Simulation summary

In₂ScGaO₆ (#146), ε_[112̄0] = -2.4%, uniaxial by DFT-PBE => strain averaged over the two transverse directions 0.854 %
SrBi3 (Pm-3m) by DFT-PBEsol => volumetric mass density 9.556 g/cm^3, mean distance to the closest neighbouring atom 3.528 Å, unit cell dimension a 4.989 Å, average Sr-site bond length (12 nearest neighbors) 3.528 Å [lab value: a = 5.042 Å (L1_2)]
ordered W₀.₂₅Mo₀.₇₅N (#164) by DFT-PBE => D(E) averaged from about 0.2 eV below to about 0.2 eV above EF 0.434 states/eV per atom
RbCaI₃ (#62) by PET-OMAD-S (machine-learned potential) => heat of formation -1.73 eV/atom
boron phosphide (BP) (#194) by revTPSS (remark: doubtful: the gap is so narrow that the bands may be crossed or inverted) => calculated lowest direct band-gap energy E_dir 0.251 eV [lab value: BP (F-43m): smallest direct gap 4.25 eV (film, photo- and electroreflectance)]
MgRuPBi (R3m) by DFT-PBE => calculated bandgap energy 0.00 eV
ordered Sc₀.₈In₀.₂N (#12), ε_[001] = +1.6%, uniaxial by DFT-PBEsol => d_max from In to its first coordination shell 2.322 Å, strain averaged over the two transverse directions -0.303 %
double perovskite K₂AgSbCl₆, at 4 GPa by HSE03 => calculated bandgap energy 1.57 eV
AgCoO2 (P4/mmm) by BLYP (remark: not the ground state) => D(E) averaged from about 0.2 eV below to about 0.2 eV above EF 1.232 states/eV per atom, mean magnitude of the group velocity on the Fermi surface 1.894 10⁵ m/s, spin polarization near EF -72.11 %, highest spin moment of any atom 2.622 Bohr magnetons, E − E(R3̄m) 498.2 meV per atom
MgZnSi2N4 (P21), +1.6% uniaxial strain along [100], other dimensions held by PBE0@PBE => calculated lowest direct band-gap energy E_dir 6.077 eV
IrMoO₅ (#38), (001) biaxial strain, ε = -1.5% by SevenNet-l3i5 (machine-learned potential) => V/N 13.1 Å3/atom
DyFe₄Si₂ (#31) by DFT-PBE => unit cell dimension a 3.750 Å, b-axis lattice constant 7.165 Å, c lattice constant 7.046 Å
Y₂Sc₂InGa₂N₇ (#44), (010) biaxial strain, ε = +1% by DFT (r2SCAN) => d_max from In to its first coordination shell 2.414 Å, perpendicular strain ε⊥ along the (010) normal -0.771 %
W₃ReO₁₂ (#8), at 5 GPa by BLYP => D(E) averaged from about 0.4 eV below to about 0.4 eV above EF 0.123 states/eV per atom
HfSnS₄ (#7) by DFT-PBEsol => heat of formation -0.89 eV/atom
Fe₇CoPdNi₅ (#99) by MACE-MPA-0 (machine-learned potential) => elastic tensor component C44 104.5 GPa, Poisson's ratio from the Hill-averaged bulk and shear moduli 0.309, polycrystalline longitudinal elastic wave velocity vl 5.537 km/s, transverse wave speed cT in a polycrystalline solid 2.912 km/s, Debye temperature ΘD from the average sound velocity 425.5 K
TiWN₂ (#187), P6̄m2 configuration, 25% heteroatomic pairs by MS2 => calculated bandgap energy 0.00 eV
ordered TiSi₀.₆₂₅Ge₀.₃₇₅ (#6) by SCAN => D(E) averaged from about 0.4 eV below to about 0.4 eV above EF 0.510 states/eV per atom
Ti₄WN₅ (#71) by vdW-DF2 => heat of formation -1.57 eV/atom
AgCrSSe (R3m), at 1.5 GPa by DFT-PBE => V/N 19.5 Å3/atom
ordered Hf₀.₅Zr₀.₅O₂ (#115), (110) biaxial strain, ε∥ = +1.6%, ε⊥ = 0 by DFT-PBE => calculated bandgap energy 4.22 eV
Ru₃NiSi₈ (#47) by DFT-PBEsol => heat of formation -0.41 eV/atom
HfVNb2Si4 (Pmmm), at 20 GPa by revPBE => calculated bandgap energy 0.00 eV
H₂GeMoO₆ (#148), cell parameters taken from H₂SnMoO₆ by DFT (r2SCAN) => calculated lowest direct band-gap energy E_dir 1.927 eV